First-principles data

r2SCAN+rVV10 gives SrV2O6 (space group C2/m) a formation energy from the elements of -2.80 eV per atom. DFT (r2SCAN) gives MgP2H4 (space group I-4m2) a formation energy from the elements of -0.21 eV per atom. DFT (r2SCAN) predicts that GdPt3 (space group P63/mmc) has a formation energy from the elements of -0.94 eV per atom. DFT (r2SCAN) gives CaOs2O6 (space group P-31m) a formation energy from the elements of -1.66 eV per atom. DFT (r2SCAN) gives CeCdF6 (space group P2_1/m) a formation energy from the elements of -3.43 eV per atom. DFT (PBE) gives Ce2PdIn8 (space group P4/mmm) a formation energy from the elements of -0.43 eV per atom. r2SCAN+rVV10 gives BeGeAs2 (space group I-42d) a formation energy from the elements of -0.24 eV per atom. DFT (r2SCAN) gives LaCrOSe (space group P4/nmm) a formation energy from the elements of -2.25 eV per atom. DFT (PBE) predicts that UBe2Ge2 (space group I4/mmm) has a formation energy from the elements of -0.09 eV per atom. r2SCAN+rVV10 gives CdMnO3 (space group R-3) a formation energy from the elements of -1.81 eV per atom. DFT (r2SCAN) gives Y2Rh3Ga (space group R-3m) a formation energy from the elements of -0.90 eV per atom. r2SCAN+U predicts that Al2CrMoO6 (space group R3) has a formation energy from the elements of -2.72 eV per atom. DFT (r2SCAN) gives MnCoRhAs (space group F-43m) a formation energy from the elements of -0.29 eV per atom. DFT (r2SCAN) gives Ba3Cd2As4 (space group C2/m) a formation energy from the elements of -1.05 eV per atom. r2SCANh gives ZnBeSe2 (space group I-42d) a formation energy from the elements of -0.93 eV per atom. PBE0 gives K2NaInF6 (space group Fm-3m) a formation energy from the elements of -2.86 eV per atom. DFT (r2SCAN) predicts that Rh2MnSi (space group Pmma) has a formation energy from the elements of -0.70 eV per atom. DFT (PBE) gives Ni3Sn4 (space group C2/m) a formation energy from the elements of -0.22 eV per atom. As measured, Ni3Sn4 (C2/m) has a formation enthalpy of -168 kJ/mol. DFT (r2SCAN) gives MnCoNi2B4 (space group Pmm2) a formation energy from the elements of -0.29 eV per atom. r2SCAN+U predicts that NaMnVO4 (space group P-3) has a formation energy from the elements of -2.27 eV per atom. DFT (r2SCAN) predicts that GdCu5In (space group Pnma) has a formation energy from the elements of -0.23 eV per atom. DFT (r2SCAN) predicts that YAu2Be2 (space group I4/mmm) has a formation energy from the elements of -0.47 eV per atom. r2SCAN+rVV10 predicts that MnSb2S4 (space group Ibam) has a formation energy from the elements of -0.45 eV per atom. r2SCAN+rVV10 gives MoBr2F (space group C2/m) a formation energy from the elements of -1.38 eV per atom. DFT (PBE) gives pyrite CoS2 a formation energy from the elements of -0.36 eV per atom. In the lab, CoS2 (Pa-3) shows a formation enthalpy of -32.1 kcal/mol, or -0.464 eV/atom (cattierite, 298 K). DFT (PBE) predicts that Zr3Si6C6N4 (space group P-3m1) has a formation energy from the elements of -0.67 eV per atom. DFT (r2SCAN) gives TaW4Sb4 (space group I4/m) a formation energy from the elements of 0.25 eV per atom. DFT (r2SCAN) gives Sr4Rh3 (space group I-43d) a formation energy from the elements of 0.02 eV per atom. DFT (PBE) gives LiSrGe2 (space group Pnma) a formation energy from the elements of -0.53 eV per atom. HSE06+D3 predicts that RbBiTh2S6 (space group C2/m) has a formation energy from the elements of -1.60 eV per atom. DFT (r2SCAN) gives KAu5 (space group P6/mmm) a formation energy from the elements of -0.25 eV per atom. DFT (r2SCAN) predicts that Be6Ti5N9 (space group R-3m) has a formation energy from the elements of -1.52 eV per atom.